DFT results

Formula  Space group  System  Functional  Remark  Result  experimental value
NbPtSe<sub>4</sub>  P2<sub>1</sub>/m, #11  -  DFT (r2SCAN)  doubtful: it includes the strain energy of another functional's geometry  heat of formation -0.7 eV atom⁻¹  -
Ge<sub>9</sub>Si  R3m, #160  -  DFT-LDA  doubtful: the gap is so narrow that the bands may be inverted  electron effective mass 0.02 m0  -
ZnSe  P4/nmm, #129  -  PBE+D3(BJ)  -  heat of formation -0.5 eV atom⁻¹  ZnSe (F-43m): formation enthalpy = -159.1 kJ/mol, or -0.8245 eV/atom (298 K)
Zn<sub>8</sub>S<sub>5</sub>Se<sub>3</sub>  P3m1, #156  -  DFT (PBEsol)  -  second-order elastic constant C<sub>13</sub> 43.36 GPa; second-order elastic constant C<sub>33</sub> 135.3 GPa; second-order elastic constant C<sub>44</sub> 27.40 GPa; Poisson's ratio ν<sub>H</sub> in the Hill approximation 0.308; longitudinal sound speed in the polycrystalline material 4.967 km/s; transverse sound velocity v<sub>t</sub> of the polycrystalline aggregate 2.615 km/s  -
EuReC4  Pbam  -  PBE+U  -  unit-cell parameter a 7.286 Å; b-axis lattice constant 12.46 Å; lattice parameter c 2.934 Å  -
Ag<sub>9</sub>InSnSb  P4mm, #99  -  PBE+D3(BJ)  doubtful: it includes the strain energy of another functional's geometry  heat of formation 0.0 eV atom⁻¹  -
MoReS<sub>4</sub>  P-6m2, #187  -  PBE+D3(BJ)  -  average DOS within approximately ±0.2 eV of the Fermi level 0.565 states/eV per atom  -
Ga<sub>2</sub>AlN<sub>3</sub>  P3m1, #156  -  DFT (PBEsol)  -  volume 11 A^3/atom  -
NaLaTi<sub>2</sub>O<sub>6</sub>  Amm2, #38  +1.2% isotropic strain within the (010) plane  DFT (PBEsol)  -  unit-cell parameter a 7.886 Å; b-axis lattice constant 5.397 Å; lattice parameter c 5.511 Å; ρ 5.006 g/cc; mean nearest-neighbour distance 2.079 Å; shortest bond length from Na to its first coordination sphere 2.699 Å  -
HfSeTe  -  2D slab  DFT (PBEsol)  -  WF 4.8 eV  -
CrTiCN  R3m, #160  -  DFT (PBE)  -  volume 9 A^3/atom  -
ZnIn<sub>2</sub>S<sub>4</sub>  I-4, #82  -  r2SCAN+rVV10  -  harmonic average of the effective mass of holes over crystal directions 0.479 m0  -
rock-salt GeSe  Fm-3m  -  rev-vdW-DF2  -  longitudinal sound speed in the polycrystalline material 4.594 km/s; transverse sound velocity v<sub>t</sub> of the polycrystalline aggregate 2.808 km/s; Debye temperature (elastic) 327.4 K  -
Al<sub>4</sub>Te<sub>2</sub>SeS  P3m1, #156  under an applied pressure of 4 GPa  PBE+D3(BJ)  -  volume 24 A^3/atom  -
MoSTe  -  2D slab  DFT (PBE)  doubtful  E<sub>vac</sub> − E<sub>CBM</sub> 4.8 eV  -
Tl<sub>4</sub>Ga<sub>4</sub>SSe<sub>7</sub>  Pm, #6  +1% isotropic strain within the (001) plane  r2SCAN+rVV10  -  calculated band-gap energy 0.3 eV  -
VWN<sub>2</sub>  Imm2, #44  uniaxial strain ε = -1% along [100]  DFT (r2SCAN)  -  average DOS within approximately ±0.2 eV of the Fermi level 0.503 states/eV per atom; avg. Fermi velocity v<sub>F</sub> 4.049 10⁵ m/s; total energy per atom referenced to zero strain 1.964 meV/atom; uniaxial stress (tension positive) -6.569 GPa  -
Fe<sub>2</sub>Ni<sub>3</sub>  R-3m, #166  -0.75% isotropic strain within the (0001) plane  DFT (PBE)  -  average DOS within approximately ±0.2 eV of the Fermi level 1.105 states/eV per atom; spin polarisation near the Fermi level -57.01 %; maximum local spin moment 2.462 Bohr magnetons  -
SiGe2  P-3m1  -  DFT (PBE)  -  calculated band-gap energy 0.5 eV  -
Ni2In-type Mn2Sn  P63/mmc  -  DFT (PBEsol)  doubtful  average DOS within approximately ±0.2 eV of the Fermi level 0.746 states/eV per atom; basal-plane Drude plasma energy ħω_p 4.124 eV  -
IrCuAl  Imma, #74  under an applied pressure of 12 GPa  DFT (PBEsol)  -  unit-cell parameter a 4.462 Å; b-axis lattice constant 5.345 Å; lattice parameter c 6.641 Å; ρ 11.86 g/cc; mean nearest-neighbour distance 2.456 Å; ⟨d⟩ from the Ir site to its 6 NNs 2.494 Å  -
Zn<sub>3</sub>S<sub>2</sub>Se  P3m1, #156  +3.6% biaxial strain parallel to (0001), zero out-of-plane strain  DFT (PBEsol)  -  total energy per atom referenced to zero strain 26.07 meV/atom; average in-plane normal stress (+ tensile, − compressive) 5.429 GPa  -
Ru<sub>3</sub>Co  Pmm2, #25  -  vdW-DF2  -  calculated band-gap energy 0.0 eV  -
BeBr2  Ibam  -3% uniaxial strain along [001]  PBE+D3(BJ)  -  volume 26 A^3/atom  unstrained BeBr2 (Ibam): volume = 26.77 Å³/atom (diffraction)
Ta3Nb4Ru7  P4mm  +2.25% biaxial strain in the (001) plane  PET-OMat-S (machine-learned potential)  -  volume 16 A^3/atom  -
Cd<sub>8</sub>SSe<sub>7</sub>  Pm, #6  -  DFT (PBEsol)  -  volume 28 A^3/atom  -
TiSnS<sub>3</sub>Se  -  2D slab  DFT (PBE)  doubtful  WF 6.1 eV  -
B2 HfRu  Pm-3m  -  DFT (PBEsol)  -  second-order elastic constant C<sub>44</sub> 85.54 GPa; Poisson's ratio ν<sub>H</sub> in the Hill approximation 0.291; longitudinal sound speed in the polycrystalline material 5.024 km/s; transverse sound velocity v<sub>t</sub> of the polycrystalline aggregate 2.727 km/s; Debye temperature (elastic) 356.3 K  -
Ir<sub>3</sub>Ni<sub>5</sub>  Cmm2, #35  -  PET-OMat-S (machine-learned potential)  -  lowest zone-center optical phonon frequency (negative if imaginary) 89.52 cm⁻¹  -
SnHfO<sub>4</sub>  P-42<sub>1</sub>m, #113  -  DFT (r2SCAN)  -  harmonic average of the effective mass of holes over crystal directions 1.705 m0  -
SnGeSi<sub>2</sub>O<sub>8</sub>  P3m1, #156  -  MACE-MPA-0 (machine-learned potential)  -  volume 21 A^3/atom  -
Pd<sub>3</sub>GaBiS<sub>2</sub>  R-3m, #166  -  DFT (PBE)  -  volume 19 A^3/atom  -